Simulation summary

cubic silicon(111) deposited on rhombohedral RbErO2(0001), lattice match 2 | r²SCAN+rVV10 with HSE06 band edges (remark: 4f levels left out) | valence band step from RbErO2 to Si: 0.198 eV | conduction band step from RbErO2 to Si: -3.78 eV
yttrium indium oxide/NaNb0.25Sb0.75O3 heterojunction (substrate: SrTiO3(001)) | a dielectric-dependent hybrid + SOC | valence band step from NaNb0.25Sb0.75O3 to YInO3: 1.10 eV | calculated band gap of YInO3: 4.90 eV | calculated band gap of NaNb0.25Sb0.75O3: 4.30 eV
cubic indium phosphide (110) with a monoclinic magnesium molybdate (110) overlayer | r²SCAN+rVV10 | interface separation energy: 0.347 J/m^2 | shortest interatomic distance across the interface: 2.31 Å | interface dipole potential step ΔV: -0.435 eV
tetragonal chromium dioxide (110) with a hexagonal lanthanum(0001) overlayer | r²SCAN+rVV10 | interface separation energy: 5.19 J/m^2 | shortest interatomic distance across the interface: 2.20 Å | Φ(La) − Φ(CrO2): -2.68 eV
tantalum disulfide–1L-PtTe2 interface | r²SCAN+rVV10 | unrelaxed work of separation W_sep: 0.360 J/m^2 | interfacial separation d_int: 3.23 Å | work function Φ of the contact: 6.14 eV | vacuum level shift on adding the 2D layer: -1.20 eV
Zr3Te (I-4) | r²SCAN | ΔEf: -0.58 eV per atom
fluorite-type radium fluoride (111) with a fcc copper(111) overlayer | r²SCAN+rVV10 (remark: this method failed a lab check: work of separation) | interface separation energy: 0.592 J/m^2
TiRu (P-6m2, #187), without spin polarization | r²SCAN | ΔEf: 0.02 eV per atom [experiment: TiRu (Pm-3m): formation enthalpy = -154 kJ/mol, or -0.7981 eV/atom (calorimetry)]
Al3Cr gate on a-Al2O3 | r²SCAN (remark: a learned potential made the glass) | work function of the separated electrode: 4.18 eV | unrelaxed work of separation: 1.43 J/m^2
silica(001) (P43212) deposited on cubic silicon(100), lattice match 2 | r²SCAN+rVV10 with HSE06 band edges | valence band step from Si to SiO2: -3.94 eV | conduction band step from Si to SiO2: 2.53 eV [experiment: the interface of SiO2 with Si: valence band offset = 4.8 eV (Si's edge is the higher), conduction band offset = 3.2 eV (SiO2's edge is the higher)]
tetragonal tin(110) with a hexagonal LiPd(10-10) overlayer, lattice match 2 | r²SCAN+rVV10 | interface separation energy: 2.53 J/m^2 | shortest interatomic distance across the interface: 2.67 Å | Φ(LiPd) − Φ(Sn): -0.0245 eV
C2/c Ta6S(10-1) on P-1 HfZrO4(001) [baddeleyite (001)] | r²SCAN+rVV10 (remark: this method failed a lab check: work of separation) | interface separation energy: 2.34 J/m^2